First-principles data

ordered Hg₀.₇₅Zn₀.₂₅Te (I4̄2m, tetragonal), point defect Cd_{Hg} (site 1 of 2), 1 out of 12 | WC (remark: doubtful: it includes the strain energy of another functional's geometry) | substitution energy E_sub -0.49 eV
SrZrSb2O8 (Cmmm) | TM | average volume per atom 13.4 Å3/atom
Ta₃W₄Mo (P4/mmm, tetragonal), (110) surface plane, film thickness 6.8 Å | HSE (remark: doubtful: it includes the strain energy of another functional's geometry) | E_surf 3.46 J/m2
RuCo₅ (P3̄m1, trigonal), point defect Ir_{Co} (site 4 of 5), 10% Ir substitution | PBEsol+DMFT | maximum long-time d-shell magnetic moment in the paramagnetic phase 0.835 μ_B | maximum equal-time d-shell moment 1.656 μ_B
Hf3TaMn4 (P4/mmm) | DFT-LDA | average DOS within approximately ±0.2 eV of the Fermi level 1.006 states/eV per atom | maximum site-projected spin moment 0.002 μ_B
LaHCl2 (R3m), sheet, 1 layer | r2SCAN+D3(BJ)-ATM+SOC | valence band maximum below the vacuum level 7.92 eV
Cs₅F₄Cl (C2/m, monoclinic) | HISS | calculated energy band gap 7.14 eV
HfNb₁₁ (C2/m, monoclinic) | GGA-PBEsol | average DOS within approximately ±0.4 eV of the Fermi level 1.410 states/eV per atom
Y₃PdCu₂ (P4/mmm, tetragonal), (110) surface plane, film thickness 9.7 Å | HISS | average DOS within approximately ±0.2 eV of the Fermi level 0.656 states/eV per atom
Cd₃Hg₂ZnS₆ (P3m1, trigonal), point defect P_{S} (next to 4 Cd), 1 out of 18 | GGA-PBEsol (remark: doubtful) | M_tot per cell 0.325 μ_B | maximum site-projected spin moment 0.076 μ_B
Nb6Ru7 (R-3m) | r²SCAN | unit-cell edge length a 5.145 Å | lattice parameter c 26.95 Å | ρ_calc 10.20 g/cm^3 | average nearest-neighbor distance ⟨dNN⟩ 2.636 Å | closest atom–atom distance 2.543 Å
Cs₂LiAgBr₃Cl (P4mm, tetragonal) | MACE-MPA-0 (machine-learned potential) | formation energy -1.56 eV atom⁻¹
Ti5Rh3 (P63/mcm), Mo substituting for Ti (8-fold site), 1 in 20 | GGA-PBEsol | substitution energy E_sub 0.74 eV
GaIn₅P₃Sb₃ (Pmm2, orthorhombic) | PET-MAD-S 1.6 (machine-learned potential) | polycrystalline shear wave velocity 2.256 km s⁻¹ | θD from the mean sound velocity 243.6 K
SnGe₄Si₉ (R3m, rhombohedral), point defect Hᵢ⁰, calculated in a cell of 42 atoms | r²SCAN | largest host-atom relaxation distance 0.418 Å
Ta₂AlO₆ (P4₂/mnm, tetragonal), (001) surface plane, film thickness 4.5 Å | vdW-DF2 (remark: doubtful: a missing or small moment may come from starting with too little spin, or none) | calculated energy band gap 0.00 eV
Y₂Nb₂C₃ (C2/m, monoclinic), (001) surface plane, film thickness 10.9 Å | WC | average DOS within approximately ±0.2 eV of the Fermi level 0.497 states/eV per atom
ordered Cd₀.₅Hg₀.₅S (P3m1, trigonal), (112̄0) surface plane, film thickness 6.2 Å | GGA-PBEsol | calculated energy band gap 1.66 eV
Mg2Ga (P-62m), Cd substituting for Mg (next to 6 Ga and 6 Mg), 1 in 24 | r2SCAN-L | average DOS within approximately ±0.4 eV of the Fermi level 0.399 states/eV per atom
La₃Ta₂N₆ (I4/mmm, tetragonal) | HSE | calculated energy band gap 0.00 eV
YFe₂Ge₂ (I4/mmm, tetragonal) | HISS (remark: doubtful: the run may have ended in a false, metastable or unconverged electronic or spin state) | average DOS within approximately ±0.2 eV of the Fermi level 0.230 states/eV per atom | spin polarization around the Fermi energy 0.95 % | maximum site-projected spin moment 1.497 μ_B
Ge2SbAsF10 (P1) | vdW-DF3-opt2 | calculated energy band gap 4.28 eV
Bi₂Ge₃O₉ (P6₃/m, hexagonal), point defect Fe_{Ge}, 1 out of 6 | GGA-PBEsol | M_tot per cell 4 μ_B | maximum site-projected spin moment 2.808 μ_B
RuO2 (C2/m) | r2SCAN+rVV10 | average volume per atom 11.0 Å3/atom; vs lab value: RuO2 (P42/mnm): volume 10.45 Å³/atom (diffraction)
MgPbSSe (P6̄m2, hexagonal) | GGA-PBEsol (remark: without LO-TO splitting) | highest phonon wavenumber at q = 0 (without LO–TO splitting) 345 cm-1
CaCu₂As₂ (P3̄m1, trigonal) | PET-OMAD-S (machine-learned potential) | lowest Γ-point phonon frequency excluding acoustic modes (imaginary reported as negative) 74.75 cm-1
Hf4O (Pm-3m), neutral O vacancy, 40-atom cell | r²SCAN | average displacement of first-nearest-neighbor atoms away from the defect site -0.025 Å | largest host-atom relaxation distance 0.025 Å
cubic SrFeO₃ | r²SCAN | average DOS within approximately ±0.4 eV of the Fermi level 0.165 states/eV per atom | spin polarization around the Fermi energy 11.20 % | maximum site-projected spin moment 3.291 μ_B; vs lab value: ordered moment 2.7 μB (cubic perovskite, for Fe, 77 K, stoichiometric, helical order)
hexagonal GeSb₄Te₇ (P3̄m1, trigonal), point defect Na_{Sb} (site 2 of 2), 1 out of 16 | r2SCAN+rVV10 | unit-cell edge length a 4.249 Å | lattice parameter c 23.87 Å | average nearest-neighbor distance at the 6-coordinate dopant site 3.092 Å | atomic volume change ΔΩ/Ω0 -2.015 %
Mg3Ir2Cu (Cmmm), (100) surface, 8.6 Å film | GGA-PBEsol | E_surf 1.55 J/m2
LaIrRhAs₂ (P4/nmm, tetragonal), (100) surface plane, film thickness 8.6 Å | vdW-DF-cx | average DOS within approximately ±0.2 eV of the Fermi level 0.543 states/eV per atom
VCr₃Al₅ (Imm2, orthorhombic) | r²SCAN (remark: doubtful) | bulk modulus B0 97 GPa